crystal  space group  system  functional  remark  result  lab value
WIrNi4  F-43m  -1% biaxial strain in the (001) plane  DFT (PBEsol)  -  volume per atom 11 Å³ per atom  -
Si₅H₁₀N₂Te₂  No. 15  6 GPa  rVV10  -  hole conductivity effective mass (directional harmonic mean) 0.779 mₑ  -
strontium iron zinc oxide Sr₂FeZnO₆  No. 225  3 GPa  MACE-MPA-0 (machine-learned potential)  -  volume per atom 12 Å³ per atom  -
Hf3VS8  R-3m  -  DFT (LDA)  -  spin polarisation in the vicinity of the Fermi level 63.60 %  -
CSi₄  No. 44  -  CHGNet 0.3.0 (machine-learned potential)  doubtful: it relaxed to a cell whose proportions differ from the given one's by over 8%  volume per atom 15 Å³ per atom  -
PtPd3Fe4  I4/mmm  no spin  DFT (PBEsol)  -  density of states N(E) averaged over approximately EF ± 0.4 eV 2.128 states/eV per atom; energy difference E − E(FM start) 674.1 meV per Fe atom  -
Rb2TiWN4  I-4  +2% biaxial strain in the (001) plane, other dimensions held  hybrid DFT (HSE06)  -  mean NN distance 2.210 angstrom; minimum first-shell distance around W 1.856 angstrom; longest W–X distance (X = first-shell neighbor) 1.856 angstrom  -
fcc cobalt  -  uudd state  DFT (PBEsol)  -  density of states N(E) averaged over approximately EF ± 0.4 eV 2.370 states/eV per atom; largest atomic spin magnetic moment 0.000 μB  Co (cubic close-packed (fcc), nanocrystalline, Fm-3m): ordered moment 1.8 μB (film, 21.6 nm, for Co, 300 K, SQUID magnetometry)
barium osmium fluoride BaOsF₆  No. 166  -  DFT (PBEsol)  -  magnetic moment 0.2 μB/atom  -
Ta₂RhAuCo₂Cd₂  No. 115  (110)-plane biaxial strain: +1%  BEEF-vdW  -  density of states N(E) averaged over approximately EF ± 0.4 eV 0.602 states/eV per atom; spin polarisation in the vicinity of the Fermi level 1.32 %; largest atomic spin magnetic moment 1.123 μB  -
barium calcium cobalt oxide Ba₃CaCo₂O₈  No. 164  -  MACE-MPA-0 (machine-learned potential)  not the ground state  volume per atom 17 Å³ per atom  -
tantalum selenide TaSe₅  No. 63  -  optB88-vdW  doubtful: it includes the strain energy of another functional's geometry  formation energy from the elements -0.4 eV per atom  -